Simulation summary

* ordered Ga0.8Al0.2Sb (space group R3m): r2SCAN+rVV10 calculated E_g^dir 0.531 eV [measured: Ga0.8Al0.2Sb (alloy, F-43m): band gap 0.94 eV (300 K, cast ingot, p-type 8.6e17 to 2.8e18 cm-3, optical)]
* ZB indium phosphide: r2SCAN+D3(BJ) calculated E_g^dir 1.097 eV [measured: band gap 1.35 eV (300 K)]
* Ta2BaAs2O11 (space group R-3m), +2.4% biaxial strain in the (11-20) plane: CAM-B3LYP calculated E_g^dir 7.496 eV
* AgLiSO4 (space group I-4): PBEsol+D3(BJ) calculated E_g^dir 3.300 eV
* AgCd2GaSe4 (space group I-42m), on the lattice of AgCd2InSe4: PBEsol calculated E_g^dir 0.210 eV [measured: unstrained AgCd2GaSe4 (Pmn21): band gap 1.7 eV (293 K, optical absorption edge)]
* Cd2ZnSSe2 (space group Imm2): LDA calculated E_g^dir 0.485 eV
* SrCO3 (space group R3m), +1.5% uniaxial strain along [0001], other dimensions held: PBE0-1/3 calculated E_g^dir 7.983 eV, ΔE vs. the undeformed cell 0.164 meV per atom, tension-positive uniaxial stress 0.809 GPa
* Au2ZnF8 (space group C2/m): HSE06 calculated E_g^dir 3.579 eV
* KRbLaSbSe4 (space group P2/m): r2SCAN50 calculated E_g^dir 3.896 eV
* cubic BaZrO3 (space group Pm-3m), +1% uniaxial strain along [001]: B3PW91 calculated E_g^dir 5.178 eV [measured: unstrained BaZrO3 (cubic perovskite, Pm-3m): smallest direct gap 4.86 eV (UV-visible transmittance)]
* ordered Mg0.75Zn0.25O (space group Cmmm), -1% biaxial strain in the (001) plane: evGW@r2SCAN calculated E_g^dir 7.213 eV
* GaMg2CuS4 (space group I-4): HISS calculated E_g^dir 3.652 eV, hole eff. mass (directional harmonic avg.) 0.803 m_0